Simulation summary

Formula; Space group; Case; Method; Remark; Result; measured
ilmenite CdO3Ti; R-3, rhombohedral; -; HSE; -; theoretical band gap 4.66 eV; CdO3Ti (R-3): band gap 4.0 eV (film, 151.04 nm, UV-Vis transmission)
orthorhombic BrCdPZn (021); Pna21, orthorhombic; -; r2SCAN+rVV10; -; surface energy 0.49 J/m2; -
KPr3C2Te3; C2221; -; r2SCAN+rVV10; 4f moments left out; magnetic moment 0.00 μB/atom; -
Cd4GeS6; Cc; (11-1) surface; r²SCAN; -; surface energy 0.41 J/m2; -